Calculated properties

formula  symmetry  system  method  result  experiment
LaRb<sub>3</sub>Cl<sub>6</sub>  R-3, rhombohedral  -  DFT (LDA)  volume 34.5 Å^3/atom  -
AgNi<sub>3</sub>Mn<sub>2</sub>  P4/mmm, tetragonal  -  PBEsol+SOC  total magnetic moment per atom 1.43 μ_B/atom  -
Mg2PN3  Cmc21  -  GW (G0W0 from r2SCAN)  calculated smallest valence-to-conduction band gap at the same k-point 6.248 eV  -
AlIn<sub>2</sub>P<sub>2</sub>As  I-4m2, tetragonal  -  DFT-PBEsol  bulk modulus 69 GPa  -
MgAl2Se4  I-42m  -  rev-vdW-DF2  lowest q = 0 optical phonon frequency ν<sub>opt</sub> (minus sign if imaginary) 87.80 cm^-1; directionally averaged lattice thermal conductivity κ<sub>L</sub> at room temperature 10.58 W/m·K; lattice thermal conductivity perpendicular to the c axis at room temperature 12.88 W/m·K; κ<sub>L</sub> along the c axis at room temperature 5.992 W/m·K; average lattice thermal conductivity of the isotopically pure crystal at room temperature 11.14 W/m·K  -
Sn<sub>2</sub>Au  Pnnm, orthorhombic  +3% biaxial strain parallel to (010)  hybrid DFT (HSE06)  volume 26.2 Å^3/atom  unstrained Sn2Au (Pbca): volume 23.88 Å³/atom (diffraction)
LaOBr  P4/nmm, tetragonal  -  DFT (r2SCAN)  ε(0) 14.6  LaOBr (tetragonal layered, P4/nmm): static permittivity 9 (nanostructure, along c, 300 K, Dirac point shift in dual-gated graphene field-effect devices)
Ni<sub>2</sub>FeGe  Fm-3m, cubic  -  DFT-PBEsol  total magnetic moment per atom 0.79 μ_B/atom  -
ordered InAs<sub>0.25</sub>P<sub>0.75</sub>  Pm-3m, cubic  -  hybrid DFT (HSE06)  lowest q = 0 optical phonon frequency ν<sub>opt</sub> (minus sign if imaginary) 45.59 cm^-1  -
SnSb2Te4  R-3m  -1.5% uniaxial strain along [1-100], other dimensions held  TASK  calculated E<sub>g</sub> 0.50 eV  -
Cs2SnCl5Br  I4mm  -  DFT (r2SCAN)  CBM effective mass 0.57 m_0  -
NaK<sub>3</sub>Cs<sub>2</sub>H<sub>4</sub>Cl<sub>2</sub>  C2, monoclinic  -  r2SCAN+D4  CBM effective mass 0.61 m_0  -